First-principles data

Calculations on Al$_{3}$Ga$_{3}$As$_{5}$Sb [P3m1] ((10$\bar{1}$0) biaxial strain, ε = -1.5%) with WC yield a calculated energy gap of 0.0 eV.
Calculations on gray selenium (Se) ((11$\bar{2}$0) biaxial strain, ε = +1%) with PBEsol+D3(BJ) yield a calculated energy gap of 0.3 eV. Measurements on unstrained Se (hexagonal selenium, P3121) find a band gap of 1.8 eV (quoted experimental value).